Calculations on ordered In0.8Ga0.2Sb [#160] with DFT (PBEsol) yield a formation energy of -0.07 eV per atom.

With r2SCAN meta-GGA, we obtain for AlScBi2O6 [#123] a density of 8.174 g/cm³, a mean distance to the nearest neighbour of 2.062 Å, a lattice constant a of 3.928 Å, a lattice constant c of 7.712 Å and a mean distance from the Bi site to its 12 nearest neighbours of 2.761 Å.

With r2SCAN meta-GGA, we obtain for Ba2ZrTiO6 [P4/mmm] (+1% uniaxial strain along [001]) an energy relative to the unstrained cell of 1.147 meV/atom and a uniaxial stress, positive in tension of 2.609 GPa.

Calculations on ordered CdSe0.5Te0.5 [#156] (-3% biaxial strain in the (0001) plane) with mBJ yield a calculated smallest direct gap of 1.237 eV.

With DFT (PBEsol), we obtain for ZnHgSeTe [R3m] (-3% biaxial strain in the (10-10) plane) an energy relative to the unstrained cell of 11.97 meV/atom and a mean in-plane stress, positive in tension of -2.202 GPa.

Calculations on Al3Cu3Ni [#8] (-2.25% uniaxial strain along [010]) with DFT (PBEsol) yield a density of states within about 0.2 eV of the Fermi level of 0.248 states/eV per atom, an energy relative to the unstrained cell of -0.007 meV/atom and a uniaxial stress, positive in tension of -0.171 GPa.

With r2SCAN meta-GGA, we obtain for TaScO4 [#4] (+4.5% biaxial strain in the (100) plane) an electron effective mass of 1.57 electron masses.

Calculations on MoZrN2 [#187] (+1% biaxial strain in the (0001) plane) with DFT (PBEsol) yield a lattice constant a of 3.660 Å, a lattice constant c of 4.398 Å, a density of 7.005 g/cm³, a mean distance to the nearest neighbour of 2.113 Å, a shortest distance from N to its first shell of neighbours of 2.113 Å and a longest distance from N to its first shell of neighbours of 2.199 Å.

Calculations on Ag2Mn2B2O7 [P-31c] with PBE+U yield a lattice constant a of 5.108 Å and a lattice constant c of 15.34 Å.

With r²SCAN+D3(BJ)-ATM, we obtain for CaTiO3 [P4mm] (on the lattice of SrTiO3) (remark: without LO-TO splitting) a highest zone-center phonon of 636 cm⁻¹.

Calculations on L21 Co2FeGe with revPBE yield a mean Fermi velocity of 3.500 10⁵ m/s and a largest spin moment on one atom of 2.937 μB.

With DFT (PBEsol), we obtain for VGeSn [Fdd2] a density of 7.939 g/cm³, a mean distance to the nearest neighbour of 2.662 Å, a lattice constant a of 5.169 Å, a lattice constant b of 8.976 Å, a lattice constant c of 8.738 Å and a mean distance from the Sn site to its 10 nearest neighbours of 2.858 Å.

With DFT-LDA, we obtain for CdSnO2 [#99] (remark: doubtful: it includes the strain energy of another functional's geometry) a formation energy of -1.22 eV per atom.

Calculations on ordered W0.5Mo0.5N [#164] (+3% biaxial strain in the (11-20) plane) with r2SCAN meta-GGA (remark: doubtful) yield an energy relative to the unstrained cell of 40.44 meV/atom.

With rev-vdW-DF2, we obtain for ReWO6 [#51] a formation energy of -1.88 eV per atom.

Experiment gives WS2 (P63/mmc) a highest zone-centre phonon of 438 cm⁻¹ (at 300 K, by infrared reflectance, on a pressed pellet). Calculations on WS2 [#194] (+1% biaxial strain in the (0001) plane) with PET-OMat-S+D3(BJ) (machine-learned potential) (remark: without LO-TO splitting) yield a highest zone-center phonon of 432 cm⁻¹.